DFT results

Calculations on BNNiSr (P4/nmm) with r²SCAN yield a theoretical band-gap energy of 0.0 eV.

Calculations on LiNbO₂ (P6₃/mmc) with HSE06 yield a theoretical band-gap energy of 2.4 eV.

With HSE06, we obtain for Al5Nb3O12 (P-3c1) a theoretical band-gap energy of 2.6 eV.

With HSE06, we obtain for CuLi₂S₂Se₂V (Pmn2₁) a theoretical band-gap energy of 1.7 eV.

With HSE06, we obtain for CdCs₂GaRbTe₄ (P2₁2₁2₁) a theoretical band-gap energy of 2.7 eV.

With r²SCAN, we obtain for B₁₂Ta₅Tm (R3̄m) (remark: 4f levels left out) a theoretical band-gap energy of 0.0 eV.

With HSE06, we obtain for NaGaTe3 (Pnma) a theoretical band-gap energy of 1.4 eV.

With r²SCAN, we obtain for RbLuF4 (Pnma) a theoretical band-gap energy of 6.9 eV.

With HSE06, we obtain for PbTe (P63/mmc) a theoretical band-gap energy of 1.0 eV. Measurements on PbTe (rock salt, Fm-3m) find a band gap of 0.19 eV (4 K, earlier experiment).

Calculations on MgNbO₃ (R3c) with HSE06 yield a theoretical band-gap energy of 1.0 eV.

Calculations on La₂O₈S₂Ta₃ (Pnnm) with HSE06 yield a theoretical band-gap energy of 1.8 eV.

Calculations on ordered AuIn₀.₅Al₀.₅Te₂ (I4̄) with HSE06 yield a theoretical band-gap energy of 0.6 eV.